NiCo3 (space group P4/mmm, No. 123) | vdW-DF2 | heat of formation 0.09 eV atom⁻¹
MnGaSn (space group I4/mmm, No. 139), moments aligned ferromagnetically | PBEsol | heat of formation -0.06 eV atom⁻¹
Mg2YAsO6 (space group R3), R3 order with 23% unlike pairs | r²SCAN | heat of formation -2.68 eV atom⁻¹
Ba2ZnAsBi (space group Cmc21) | r²SCAN (remark: doubtful: it includes the strain energy of another functional's geometry) | heat of formation -0.98 eV atom⁻¹
Nb2Mn (space group I4/mmm) | HSE06 | heat of formation 0.41 eV atom⁻¹
La6Bi3PTe2 (space group C2/m, No. 12) | HSE06 | heat of formation -1.57 eV atom⁻¹
IrGa (space group P21/c, No. 14) | PET-OMat-S (machine-learned potential) | heat of formation -0.33 eV atom⁻¹; vs measured: IrGa (Pm-3m): formation enthalpy -86.6 kJ/mol (298 K, direct synthesis calorimetry)
AmAs (space group R-3m, No. 166) | PBEsol (remark: not the ground state) | heat of formation -1.15 eV atom⁻¹
HoTeH (space group P-6m2, No. 187) | BEEF-vdW (remark: not the ground state) | heat of formation -0.93 eV atom⁻¹
SnBiTe3 (space group P21/m, No. 11) | GAM (remark: doubtful: it includes the strain energy of another functional's geometry) | heat of formation -0.07 eV atom⁻¹
CoNiCu2 (space group P-6m2) | r²SCAN (remark: doubtful: it includes the strain energy of another functional's geometry) | heat of formation 0.09 eV atom⁻¹
MgSnZnSe3 (space group P3m1) | TM (remark: doubtful: the cell isn't fully relaxed) | heat of formation -0.69 eV atom⁻¹
BGa2Sb3As6 (space group P3m1, No. 156) | rev-vdW-DF2 | heat of formation 0.14 eV atom⁻¹
Mg4ZnTe5 (space group R3m, No. 160) | PET-OMAD-S (machine-learned potential) | heat of formation -0.73 eV atom⁻¹
MgSc2Co (space group P4/mmm, No. 123) | LDA | heat of formation -0.25 eV atom⁻¹
CsRb3P2I10 (space group Pmm2, No. 25) | r²SCAN | heat of formation -1.04 eV atom⁻¹